{"formula": "intermetallic Mg6CoSn2", "sg": "P-62m, No. 189", "case": "Sn_Mg^{0} (8-fold site), 27-site supercell, all Δμ = 0 relative to the elemental phases", "xc": "r2SCAN meta-GGA", "remark": "doubtful: it includes the strain energy of another functional's geometry", "E_form [eV]": -0.47}
{"formula": "ytterbium nickel germanide (YbNi2Ge2)", "sg": "I4/mmm, No. 139", "case": "(100) surface, 6.0 Å slab", "experimental value": "bulk YbNi2Ge2 (I4/mmm): band gap = 0 eV (a metal, no gap)", "xc": "rev-vdW-DF2", "remark": "4f levels left out", "computed Eg [eV]": 0.00}
{"formula": "Cd5Se4Te(100)", "sg": "I-4, No. 82", "case": "19.5 Å slab", "xc": "DFT-LDA", "CBM depth below vacuum [eV]": 5.26}
{"formula": "intermetallic W3Al8(100)", "sg": "C2/m, No. 12", "case": "8.9 Å slab", "xc": "HSE06 hybrid DFT", "computed Eg [eV]": 0.00}
{"formula": "strontium hafnium platinum germanide (Sr2HfPt4Ge3)", "sg": "C222, No. 21", "case": "Co_Pt (site 1 of 3), on 1 of 12 sublattice sites", "xc": "r²SCAN+rVV10", "remark": "doubtful: it includes the strain energy of another functional's geometry", "substitution energy E_sub [eV]": 0.81}
{"formula": "scandium cobalt carbide (ScCoC2)", "sg": "P4/nmm, No. 129", "case": "(100) surface, 15.0 Å slab", "xc": "HSE06 hybrid DFT", "vacuum work function [eV]": 3.81}
{"formula": "Ag3PSe4(100)", "sg": "Pmn21, No. 31", "case": "11.8 Å slab", "xc": "HSE12", "remark": "doubtful: it includes the strain energy of another functional's geometry", "surface energy per unit area [J m-2]": 0.19}
{"formula": "Sc2CoSiGe", "sg": "C2/m, No. 12", "xc": "r²SCAN+rVV10", "V/N [Å3/atom]": 16.2}
{"formula": "tungsten molybdenum niobium carbide (WMoNbC3)", "sg": "Pm, No. 6", "xc": "r2SCAN meta-GGA", "ρ [g cm⁻³]": 10.51, "nearest-neighbor distance averaged over all atoms [Å]": 2.203, "average bond length from Nb to its 6 closest atoms [Å]": 2.253}
{"formula": "rubidium potassium arsenide (Rb2KAs)", "sg": "P63/mmc, No. 194", "case": "(11-20) surface, 14.6 Å slab", "xc": "HSE06 hybrid DFT", "computed direct gap Eg,dir [eV]": 0.263}
{"formula": "Ce5Fe2B6", "sg": "R-3m", "case": "neutral Ce vacancy (14-fold site), 52-atom cell", "xc": "HISS", "remark": "doubtful: this method may have relaxed the cell to another structure than the given one", "DOS within ~0.4 eV of EF [states/eV per atom]": 0.384}
{"formula": "Mg2Nb2O7", "sg": "C2/m", "case": "(110) surface, 10.4 Å film", "xc": "DFT (PBEsol)", "CBM depth below vacuum [eV]": 4.02}